Calculated properties

trigonal Se4SnTi (space group P-3m1) was studied in PBE+D3(BJ), where its V/N equals 23.2 Å3/atom. Within DFT (PBEsol), monoclinic ordered In0.25Ga0.25Al0.5N (space group Cm) is found to have a V/N of 11.9 Å3/atom. tetragonal Ba2FeO6Ta (space group P4/mmm) (ferromagnetic (001) sheets with alternating magnetization) was studied in DFT (PBE), where its V/N equals 13.9 Å3/atom. cubic AgBa2Sb (space group Fm-3m) was studied in DFT (PBE), where its V/N equals 36.4 Å3/atom. Within optB86b-vdW, CuBiH4 (space group Cmmm) (at 4 GPa) is found to have a V/N of 10.6 Å3/atom. hexagonal ordered Ge0.75Si0.25 (space group P63mc) (under biaxial strain of -1.6% in the (0001) plane) was studied in GFN1-xTB (tight binding), where its V/N equals 23.2 Å3/atom. Within DFT (PBE), monoclinic Co2NiPtSi4 (space group Pm) (under an applied pressure of 4.5 GPa) is found to have a V/N of 12.5 Å3/atom. kesterite-type Cu2GeTe4Zn (under biaxial strain of +1.6% in the (001) plane) was studied in DFT (r2SCAN), where its V/N equals 27.6 Å3/atom. Within AM05, orthorhombic ordered Sn0.25Ge0.25Si0.5O2 (space group Pmmm) (uniaxially strained by +0.5% along [010]) is found to have a V/N of 9.4 Å3/atom. Within PET-MAD-S 1.6 (machine-learned potential), trigonal CMoNNb (space group P3m1) is found to have a V/N of 10.5 Å3/atom. hexagonal OZn (space group P63mc) was studied in DFT (PBE), where its V/N equals 12.3 Å3/atom. Ru (space group Im-3m) was studied in DFT (PBE), where its V/N equals 14.2 Å3/atom. Experiment gives Ru (P63/mmc) a volume of 13.55 Å³/atom (diffraction). Within DFT (PBE), trigonal ordered Cd0.5Zn0.5Se0.5Te0.5 (space group P3m1) (uniaxially strained by +2.4% along [11-20]) is found to have a V/N of 29.4 Å3/atom. YTiAl2O6 (space group I-42m) was studied in MACE-MPA-0+D3(BJ) (machine-learned potential), where its V/N equals 9.6 Å3/atom. Within DFT (PBEsol), cubic Br3CsPb is found to have a V/N of 40.6 Å3/atom. Measurements on it find a volume of 40.45 Å³/atom (diffraction). ZnGeN2 (space group R3m) (at 12 GPa) was studied in PW91, where its V/N equals 11.3 Å3/atom. Measurements on ZnGeN2 (Pna21) at ambient pressure find a volume of 11.40 Å³/atom (diffraction). tetragonal Co6TaW (space group P4/mmm) (under biaxial strain of +0.8% in the (001) plane) was studied in CHGNet 0.3.0 (machine-learned potential), where its V/N equals 11.9 Å3/atom. ω-Zr (space group P6/mmm) was studied in DFT (PBEsol), where its V/N equals 22.2 Å3/atom. In experiments on Zr (Im-3m), the volume is 23.72 Å³/atom (diffraction). orthorhombic Hf2NbO8Zr (space group Amm2) (uniaxially strained by +1.5% along [100]) was studied in PET-OMat-S (machine-learned potential), where its V/N equals 11.3 Å3/atom. Within rev-vdW-DF2, monoclinic S2Se2SnW (space group P2/m) is found to have a V/N of 22.5 Å3/atom. Within DFT (PBEsol), rhombohedral AlO4ScZn (space group R3m) (under biaxial strain of -2% in the (0001) plane) is found to have a V/N of 10.5 Å3/atom. cubic perovskite CdCsF3 (space group Pm-3m) was studied in DFT (PBEsol), where its V/N equals 17.9 Å3/atom. cubic Ga (space group Im-3m) was studied in DFT (r2SCAN), where its V/N equals 18.1 Å3/atom. Experimentally, Ga (Cmcm) has a volume of 18.63 Å³/atom (220 K, diffraction). monoclinic In3Li5O4 (space group C2/m) was studied in DFT (PBE), where its V/N equals 15.2 Å3/atom.